{"formula": "tetragonal ZnIn2", "sg": "I4/mcm", "case": "under uniaxial strain of +1.6% in the [001] direction", "xc": "AM05", "V/N [A^3/atom]": 21.8}
{"formula": "pyrite-type ruthenium ditelluride", "xc": "DFT (PBE)", "K0 [GPa]": 113}
{"formula": "monoclinic ordered Sn0.5Si0.5O2", "sg": "P2", "case": "under uniaxial strain of -4.5% in the [010] direction", "xc": "DFT (PBEsol)", "me* [m_0]": 0.44}
{"formula": "monoclinic AlB2N3", "sg": "Cm", "xc": "DFT (PBE)", "smallest first-neighbour distance of boron [Å]": 1.480, "distance from B to its farthest first-shell neighbor [Å]": 1.490}
{"formula": "RbLaCuO3", "sg": "Imm2", "case": "at 4 GPa", "xc": "DFT (PBEsol)", "density of states within about 0.2 eV of the Fermi energy [states/eV per atom]": 0.150}
{"formula": "monoclinic BeMnAsCl", "sg": "Cm", "case": "using the BeMnPCl cell parameters", "xc": "rev-vdW-DF2", "average distance from each atom to its closest neighbor [Å]": 2.321, "mean As-site bond distance (CN = 4) [Å]": 2.316}
{"formula": "monoclinic CuSbS2O8", "sg": "Pm", "case": "-2.4% (001) biaxial strain", "xc": "PET-MAD-S 1.6 (machine-learned potential)", "V/N [A^3/atom]": 12.5}
{"formula": "hexagonal ZrSiC2", "sg": "P63mc", "xc": "DFT (PBE)", "me* [m_0]": 0.23}
{"formula": "cubic silver", "sg": "Fm-3m", "case": "at 4.5 GPa", "xc": "PBE+D3(BJ)", "V/N [A^3/atom]": 16.2, "measured": "Ag (Fm-3m) at ambient pressure: volume 17.06 Å³/atom (diffraction)"}
{"formula": "orthorhombic MnFe4Co3", "sg": "Cmm2", "case": "(001)-plane biaxial strain: +1.5%, cell clamped out of plane", "xc": "DFT (PBE)", "net magnetic moment μ [Bohr magnetons per atom]": 2.15}
{"formula": "CsAuAgCl3", "sg": "Ama2", "xc": "PBEsol+U", "calculated band-gap energy [eV]": 1.96}
{"formula": "trigonal ordered Ga0.5Al0.5N", "sg": "P3m1", "case": "under uniaxial strain of -1% in the [0001] direction", "xc": "DFT (PBEsol)", "V/N [A^3/atom]": 10.9}
{"formula": "orthorhombic ordered Si0.5Ge0.5", "sg": "Pmm2", "xc": "DFT (PBE)", "directionally averaged hole effective mass (harmonic mean) [m_0]": 0.135}
{"formula": "trigonal NbMoCSi", "sg": "P3m1", "case": "using the WMoCSi cell parameters", "xc": "DFT (PBEsol)", "basal-plane ρλ [10⁻¹⁶ Ω m²]": 11.24, "ρλ figure of merit for c-axis transport [10⁻¹⁶ Ω m²]": 9.904}
{"formula": "rhombohedral InGaO3", "sg": "R3c", "case": "-1.5% (0001) biaxial strain", "xc": "DFT (PBEsol)", "total (electronic + ionic) dielectric constant": 13.9}
{"formula": "hexagonal CoRu2Cu", "sg": "P-6m2", "xc": "PET-OMat-S (machine-learned potential)", "G_Hill [GPa]": 110.8, "polycrystalline Young's modulus (Hill) [GPa]": 283.0, "C11 [GPa]": 391.1, "C12 [GPa]": 147.3, "C13 [GPa]": 115.7, "C33 [GPa]": 367.6}